Computed values

Formula  Space group  System  measured  Theory  Remark  Result
C₂H + C₂H dissociation channel of the isolated C₄H₂ molecule  -  parent molecule: butadiyne  -  ωB97M-V//ωB97X-D3(BJ)  not checked against measurements  bond dissociation energy at 0 K 7.22 eV
amorphous Ga-Zn oxide (Ga:Zn = 5:1)  -  O atom (bonded to 3 Ga at 1.83 to 2.00 Å), defect-free, quenched sample 1  -  LAK on r²SCAN geometries  such values missed their lab check; a learned potential made the glass  quadrupole coupling C_Q of ¹⁷O 3.57 MHz
3C-silicon carbide  -  indium replacing silicon, defect charge of -1  -  HSE  from a small supercell, whose images affect the defect strongly  distance from In to C (the 4 nearest C) 2.11 Å; stretching force constant between In and C (the 4 nearest C) 11.1 eV/Å²
Br⁺ + C + 2e⁻ channel in the electron ionization of gas-phase CBr  -  -  -  PBE0-D3(BJ)//ωB97X-D3(BJ)  not checked against measurements  thermochemical threshold energy at 0 K 15.32 eV
amorphous Si₃N₄, surface groups: 4.3 NH₂/nm² + 4.3 NH/nm²  -  reaction [C4H11O3Si]* + Mo(CO)6 → [C4H11O3Si]Mo(CO)5* + CO at a full inhibitor layer of butyltrihydroxysilane (bound by Si(nBu)(OH)3 + NH2* → SiC4H11O3* + NH3; 3.4 per nm²), less one molecule per cell,, 10 Pa gas pressure, 1.16 nm² cell  -  transition-state theory on rev-vdW-DF2//r²SCAN+rVV10  not checked against measurements; an unconfirmed saddle; its edge-sharing tetrahedra may be unusually reactive; one patch of a glass that a learned potential made; the reference layer relaxed to a lower form; the separated products may be too high; the slab has a lower form; with estimated vibrations  log10 of the net rate per site in s⁻¹, ignoring competing reactions (150 °C) -10.3; log10 of the net rate per site in s⁻¹, ignoring competing reactions (250 °C) -8.5; log10 of the net rate per site in s⁻¹, ignoring competing reactions (350 °C) -7.3
gaseous 1-ethylcyclopentadiene (EtCpH)  -  C atom (bonded to 2 H and 2 C; C-C 1.49 to 1.52 Å), isolated molecule  -  r²SCAN on r²SCAN+rVV10 geometries  -  Bader charge of C (ground state) 0.06 e; Bader charge of C (with the core hole, counting its charge) -1.10 e
cassiterite (tin dioxide)  -  palladium replacing tin  -  HSE  -  emission width at 300 K (electron capture at charge +1) 0.60 eV
quartz (silica)  P3₂21, No. 154  carbon–germanium defect pair (C_{Si}–Ge_{Si}), charge +1, spin 1/2, about C1 symmetry, nucleus: Si with 4 O at 1.61 Å, 4.12 Å from the atom with the most spin  -  r²SCAN on HSE06 geometries  the isotropic part lacks core polarization  isotropic ²⁹Si hyperfine coupling a -0.71 MHz; axial ²⁹Si hyperfine coupling b (A∥ = a + 2b) -0.34 MHz
O vacancy near the interface of monoclinic HfO₂ with its (001) face on amorphous SiO₂  -  0.5 Å into the monoclinic HfO2 from interface 2, at a site bonded to 2 Hf + 1 Si  -  TASK  one site in one model; includes a wider rearrangement of the stack; the same calculation in HSE06 missed its lab check  transition level above valence band of monoclinic HfO2 (+2/+1) 2.77 eV; transition level above valence band of monoclinic HfO2 (+1/0) 3.41 eV
N on O's site in amorphous InGaZnO4 of low density (5.53 g/cm³)  -  at an O site originally bonded to Zn at 1.84 Å, Zn at 1.87 Å, In at 2.11 Å, Fermi level at the conduction band minimum, against ½N2 and ½O2  -  HSE  a learned potential made the glass; not checked against measurements, and a related check on crystals missed; a single hole may be bound too weakly; one site in one model; may include the glass's own relaxation  formation energy (charge 0) 4.42 eV
amorphous Ga-Zn oxide (Ga:Zn = 1:5)  -  Zn atom (neighbours O at 1.89, 1.96, 2.06 and 2.15 Å; nearest metal Zn at 2.69 Å; 4.09 Å from the defect) at interstitial H (charge 0; as H on metal; nearest metals Zn at 1.6 Å, Zn at 1.7 Å, Zn at 2.6 Å, Zn at 2.7 Å and Ga at 3.3 Å)  -  LAK on r²SCAN geometries  a learned potential made the glass; the structure isn't a minimum in HSE06; this form is never the stable one in HSE06  net s spin on the atom (in its PAW sphere) -0.003 electrons; net p spin on the atom (in its PAW sphere) -0.002 electrons; net d spin on the atom (in its PAW sphere) 0.018 electrons
the aqueous cleavage of the Si-N bond of Si(NH2)3-N(SiH3)2 (a cluster model of silicon nitride) by NH2O⁻  -  3 further explicit waters, etchant at 1 mol/L, associative path  -  PBE0-D3(BJ)/SMD//B3LYP-D4  this method missed its lab check; ωB97M-V's Si-N barriers are far below those from measured etch rates  Gibbs energy barrier at 25 °C (largest rise from the reactants or any minimum reached first) 92.1 kJ/mol; log10 of the Eyring rate per bond in s⁻¹ (25 °C, 1 mol/L of etchant) -3.3
gas-phase dissociative electron attachment e⁻ + SnCl2(OEt) → SnCl2⁻ + OEt  -  -  -  ωB97M-V//ωB97X-D3(BJ)  not checked against measurements; a structure keeps a stray imaginary mode  thermochemical threshold energy at 0 K -0.32 eV
reaction Ti(SiH₃)Cl₃(g) + e⁻ → Ti(SiH₃)Cl₂⁺(g, rearranged) + Cl⁻(g) + e⁻  -  -  -  ωB97M-V//ωB97X-D3(BJ)  not checked against measurements; unsure, as CCSD(T) disagrees  thermochemical threshold energy at 0 K 8.13 eV
amorphous Al2O3 with 7.2 OH per nm²  -  MoO2Cl2 adsorbed on a full inhibitor layer of pyrrole (bound by pyrrole + OH* → C4H4N* + H2O; 2.7 per nm²), less one molecule per cell,, 1.11 nm² cell, gas at 10 Pa  -  transition-state theory on r²SCAN+rVV10  not checked against measurements; one patch of a glass that a learned potential made; the slab has a lower form; with estimated vibrations  log10 of the equilibrium fractional coverage by the intact molecule, ignoring reactions (400 °C) -4.9
the Σ17 (530)[001] symmetric tilt grain boundary in CsCl-type NiAl  -  -  -  GGA-PBEsol  not checked against measurements  grain boundary energy 1.140 J/m²
a Si dangling bond (backed by two Si and one O) near the interface of HfO2/SiO2 on Si(001)  -  0.6 Å into the Si from interface 1, the upper (001) face of Si against SiO2, total charge +1, reaction: Si-H + H in a bond of the channel → bare Si + H2  -  HSE06 + transition-state theory with a kT/h prefactor  one path at one site in one model; this method missed its lab check  log10 of the zero-point-corrected reverse rate per second (at 125 °C) 3.8; log10 of the zero-point-corrected reverse rate per second (at 400 °C) 7.8
wurtzite GaN with 33.3% Sc on the cation sublattice, the Sc atoms filling neighboring basal planes in turn  -  zero stress, Ga₃₂Sc₁₆N₄₈ supercell, homogeneous polarization switching via the layered hexagonal phase  -  r²SCAN  the same calculation in r2SCAN+rVV10 missed its lab check; real films switch at far lower fields  intrinsic coercive field from the path's steepest slope (forward) 29.4 MV/cm; intrinsic coercive field from the path's steepest slope (backward) 26.9 MV/cm
the reactant complex of the gas-phase ligand exchange IrF6 + AlCl3 → IrClF5 + AlCl2F  -  quartet  -  ωB97X-D3(BJ)  -  Al-F distance (bond that the reaction forms) 1.82 Å; Al-F Mayer bond order (bond that the reaction forms) 0.65
gas-phase electron-impact dissociative ionization Mo(NH₂)₄ + e⁻ → NH₂⁺ + Mo(NH₂)₃ + 2e⁻  -  -  -  PBE0-D3(BJ)//ωB97X-D3(BJ)  not checked against measurements  thermochemical threshold energy at 0 K 13.94 eV
SrNi2P4  Fddd  axes a < b < c  a = 5.193, b = 9.56, c = 18.958 Å (90 K, on the paper's own axes)  r²SCAN  -  lattice constant a 5.190 Å; lattice constant b 9.530 Å; lattice constant c 18.883 Å
Si(100) 2×1 with both atoms of every dimer bearing one F  -  etch step F2(g) → F (on a further Ge and a further Si) + F (on a further Si), with the surface's Ge-Si parted (the first reaction of F2 near the Si-Ge back bond of (*Ge)SiF3; once the site has reacted with 2 F2; Ge in place of three of the site's Si neighbours), in-plane supercell area: 1.18 nm2  -  r²SCAN+rVV10  this method missed its lab check on barriers; a lower path may exist; another bond may react more easily; the saddle may be that of another motion  activation barrier (from the adsorbed state) 0.12 eV; transition-state energy (relative to the separated reactants) -0.05 eV; reverse barrier 5.95 eV; overall barrier (largest rise from any state to a later one) 0.12 eV
cleavage of the Si–Si bond in the Si cluster model Si(OH)₃-SiH₃ by aqueous F⁻  -  explicit solvation by 4 further H2O, 1 mol dm⁻³ etchant, by an associative mechanism  -  PBE0-D3(BJ)/SMD//B3LYP-D4  this method missed its lab check  Gibbs energy of the product complex relative to the separated reactants (25 °C) -79.1 kJ/mol
Ca5Si3  I4/mcm  r2SCAN structure  -  HSE  the structure isn't fully relaxed; its Fermi surface is small, so slight doping could change this greatly  mean Fermi velocity 2.58 ×10⁵ m/s
amorphous In-Ga oxide (In:Ga = 1:2)  -  O atom (bonded to 2 In and 1 Ga at 1.83 to 2.13 Å), defect-free, quenched sample 1  -  HSE06 on r²SCAN geometries  such values missed their lab check; a learned potential made the glass  quadrupole coupling C_Q of ¹⁷O 6.11 MHz
initially clean Pd(110) after adsorption of 9.3 Cl atoms per nm²  -  in-plane supercell area: 0.86 nm2  -  r²SCAN+rVV10  a rebuilt layer, which a real surface needn't reach; its electronic state is in doubt; r2SCAN+rVV10's magnetism here may be an artefact  mean Bader charge (added Cl bonded to 2 Pd) -0.38 e; mean Cl-Pd bond length (added Cl bonded to 2 Pd) 2.375 Å
rutile TiO₂ supercell (8 formula units) with 2 Y and 1 W substituting for Ti atoms  -  lowest-energy configuration found, zero stress, space group Imm2, ideal rutile axes a ≤ b  -  r²SCAN+rVV10  this method missed its lab check; the cell is polar, so this may be a frozen ferroelectric's response; undoped rutile TiO2 comes out much too soft  soft-mode frequency along a 82 cm-1; soft-mode frequency along b 82 cm-1; soft-mode frequency along c 67 cm-1; soft-mode share of the ionic permittivity along a 0.12; soft-mode share of the ionic permittivity along b 0.12; soft-mode share of the ionic permittivity along c 0.26
vapor-phase conversion of Ru(CH₂CHCHCH₂)(CO)₂ into RuH(CH₂CHCHCH₂)(SiHCl₂)(CO)₂ via SiH₂Cl₂ oxidative addition  -  -  -  transition-state theory with Eckart tunneling on PBE0-D3(BJ)//ωB97X-D3(BJ)  the same calculation in ωB97M-V missed its lab check on rates; a far lower saddle may exist; may be far slower at low pressure  log10 of the rate constant in cm³ molecule⁻¹ s⁻¹ (100 °C, high-pressure limit) -18.2; log10 of the rate constant in cm³ molecule⁻¹ s⁻¹ (200 °C, high-pressure limit) -17.5; log10 of the rate constant in cm³ molecule⁻¹ s⁻¹ (300 °C, high-pressure limit) -17.1; log10 of the rate constant in cm³ molecule⁻¹ s⁻¹ (400 °C, high-pressure limit) -16.7
m-zirconia  -  cadmium replacing zirconium, charge 0, atom: Cd with 6 O at 2.15 to 2.43 Å, part of the defect  -  r²SCAN ΔSCF  such values missed their lab check, which had only other elements  core-level Cd 3d binding-energy shift (relative to Cd on Zr's site at charge -2) 0.60 eV; initial-state part of the Cd 3d shift (relative to Cd on Zr's site at charge -2) 0.67 eV; final-state (screening) part of the Cd 3d shift (relative to Cd on Zr's site at charge -2) -0.07 eV
a free-standing (101) film of 10 cation layers cut from polar orthorhombic (Pca21) HfO2  -  polar axis c, bare  -  one-shot HSE06 on r²SCAN+rVV10 orbitals and geometries  not checked against measurements  energy of the crystal that it was cut from relative to the bulk monoclinic (P21/c) phase 71.9 meV per cation
H₂/O-terminated TiN(111), the O filling every site of the would-be next N layer  -  molecularly adsorbed at 1.08 per nm²  -  rev-vdW-DF2  not checked against measurements; an idealized termination  adsorption energy (negative if bound) -0.05 eV
non-crystalline Ga₂O₃  -  Ga atom (bonded to 5 O; 3.49 Å from the defect) at an O vacancy holding one H (charge -1; as H on metal; the missing O was bonded to 3 Ga; nearest metals Ga at 1.6 Å, Ga at 1.6 Å, Ga at 2.1 Å, Ga at 3.3 Å and Ga at 3.4 Å)  -  LAK on r²SCAN geometries  such values missed their lab check; a learned potential made the glass; metals trap two of the electrons, and in HSE06 such forms are almost never as stable as charge +1  quadrupole coupling C_Q of ⁷¹Ga 10.0 MHz